Computed values

cubic spinel zinc thioaluminate; DFT-PBE; volume: 18.3 Å³ per atom [experiment: volume = 17.88 Å³/atom (diffraction)]
CdI2-type palladium ditelluride, at 1 GPa; DFT-PBE; volume: 25.5 Å³ per atom [experiment: PdTe2 (P-3m1) at ambient pressure: volume = 23.90 Å³/atom (113 K, diffraction)]
Fe2Co3Ag3 (space group Pmmm); EAM (force field); volume: 13.8 Å³ per atom
MoAl3 (space group I4/mmm); EAM (force field) (remark: doubtful: it relaxed to a cell whose proportions differ from the given one's by over 8%); volume: 17.0 Å³ per atom [experiment: MoAl3 (Cm): volume = 15.11 Å³/atom (diffraction)]
GeSn7 (space group P-43m), +0.8% uniaxial strain along [110]; SCAN; volume: 33.7 Å³ per atom
BaSr2Sn3O9 (space group P4/mmm); PET-OMAD-S+D3(BJ) (machine-learned potential); volume: 13.3 Å³ per atom
GeSi2 (space group I-4m2); SCAN; volume: 20.9 Å³ per atom
Ta2O5 (space group Pmmn), -3% uniaxial strain along [001]; DFT-PBEsol; volume: 13.5 Å³ per atom [experiment: unstrained Ta2O5 (Pmmm): volume = 12.73 Å³/atom (diffraction)]
Ca2ZrTiO6 (space group I4/m); DFT-r2SCAN; volume: 12.2 Å³ per atom
Y2LuScO6 (space group R3), R3 order with 23% unlike pairs; SevenNet-l3i5 (machine-learned potential); volume: 13.8 Å³ per atom
BaSrBi2Sb2 (space group Cm); DFT-PBE; volume: 37.5 Å³ per atom
ScBP2 (space group P-3m1), +1.5% uniaxial strain along [0001]; PBE+D3(BJ); volume: 14.0 Å³ per atom
BaSr2Ti3O9 (space group P4/mmm); AM05; volume: 12.1 Å³ per atom
ScSbGe2Te2 (space group P4mm), -0.5% biaxial strain in the (001) plane; PET-MAD-S 1.6 (machine-learned potential); volume: 24.0 Å³ per atom
Ti8Si5Ge3 (space group Cm); DFT-PBE; volume: 15.5 Å³ per atom
cubic boron phosphide, +2.4% biaxial strain in the (001) plane; PET-MAD-S 1.6 (machine-learned potential); volume: 12.1 Å³ per atom [experiment: unstrained BP (F-43m): volume = 11.77 Å³/atom (diffraction)]
ScGe2TaO6 (space group Fm-3m); TPSS; volume: 12.9 Å³ per atom
Cs2CuAlI6 (space group P4/mmm); DFT-PBE; volume: 39.2 Å³ per atom
CsKAgBiBr6 (space group F-43m), +0.75% biaxial strain in the (110) plane; PET-MAD-S 1.6 (machine-learned potential); volume: 36.1 Å³ per atom
Fe2PdNi (space group P4/mmm); EAM (force field); volume: 12.5 Å³ per atom
MoC2 (space group P6_3/mmc); DFT-PBEsol; volume: 8.7 Å³ per atom
NdPdBi (space group F-43m); SevenNet-l3i5 (machine-learned potential) (remark: not the ground state); volume: 27.0 Å³ per atom
spinel mercury chromium sulfide, -3% uniaxial strain along [110]; DFT-PBEsol; volume: 18.6 Å³ per atom
orthorhombic dimolybdenum carbide, +1% biaxial strain in the (001) plane; MACE-MPA-0 (machine-learned potential); volume: 12.5 Å³ per atom
D022 TaAl3 (space group I4/mmm); DFT (LDA); volume: 15.2 Å³ per atom [experiment: volume = 15.75 Å³/atom (293 K, diffraction)]
Zr4CdAlC2 (space group P-6m2), +1.5% biaxial strain in the (0001) plane; DFT-PBE; volume: 18.3 Å³ per atom
SnSi7 (space group P-43m); DFT (LDA); volume: 21.2 Å³ per atom
Tc2Al (space group I4/mmm); PET-OMAD-S (machine-learned potential); volume: 13.8 Å³ per atom
CuAlCr4S8 (space group F-43m), +2% uniaxial strain along [111]; SevenNet-0 (machine-learned potential); volume: 17.8 Å³ per atom
Y2ScInN4 (space group R3m), -4.5% biaxial strain in the (0001) plane; DFT-PBEsol; volume: 12.2 Å³ per atom
SnGe (space group P6_3/mmc); DFT-r2SCAN; volume: 24.2 Å³ per atom
zinc blende indium nitride, +1.5% uniaxial strain along [110]; DFT-PBE; volume: 16.4 Å³ per atom [experiment: unstrained InN (P63mc): volume = 15.39 Å³/atom (diffraction)]